Formula  Symmetry  System  Theory  Remark  Result  measured
HfZr$_{2}$  P6/mmm, #191  (10$\bar{1}$0) face, 4.3-Å-thick slab  HISS  -  work function 3.27 eV  -
NaAgC2N2  R-3m  Au substituting for Ag, 1 in 4  PBE0-1/3  -  computed widest gap near the Fermi level 4.967 eV; computed gap between filled and empty levels 4.967 eV  -
Zr2TiGa2  P4/mbm  (100) surface, 3.5 Å film  BEEF-vdW  doubtful: it includes the strain energy of another functional's geometry  surface energy 2.03 J/m2  -
cubic perovskite barium titanate  -  -  SevenNet-0 (machine-learned potential)  -  volume 13.1 Å³/atom  volume = 12.89 Å³/atom (diffraction)
VCu$_{2}$Ni  I$\bar{4}$m2, #119  -  RPA@PBEsol  doubtful: it includes the strain energy of another functional's geometry  energy of mixing from VNi3 and VCu3 in the I4/mmm structure 31.62 meV/atom  -
cobalt distannide  I4/mcm, #140  -  HSE12s  -  density of states within about 0.4 eV of the Fermi level 0.302 states/eV per atom  -
Fe$_{5}$Al$_{3}$  Im$\bar{3}$m, #229  -  BEEF-vdW  -  density of states within about 0.4 eV of the Fermi level 1.210 states/eV per atom; spin polarisation near the Fermi level -45.69 %; largest spin moment on one atom 2.503 μB  -
InGaO2  R-3m  (11-20) surface, 4.5 Å film  r2SCAN  -  surface energy 1.39 J/m2  -
Ba$_{2}$Mg$_{6}$Ge$_{3}$  P$\bar{6}$2m, #189  -  SCAN+rVV10  -  density of states within about 0.4 eV of the Fermi level 0.351 states/eV per atom  -
Ir$_{2}$CuO$_{6}$  P4$_{2}$/mnm, #136  F dopant on an O site (FO) (site 1 of 2), 1 out of 24  LDA  doubtful: it includes the strain energy of another functional's geometry  substitution energy -0.39 eV  -
La$_{2}$PdO$_{2}$  I4/mmm, #139  (100) face, 7.9-Å-thick slab  r2SCAN  -  electron affinity 2.29 eV  -
AuTeH  P$\bar{1}$, #2  I dopant on a Te site (ITe), 1 out of 12  optPBE-vdW  -  density of states within about 0.4 eV of the Fermi level 0.148 states/eV per atom  -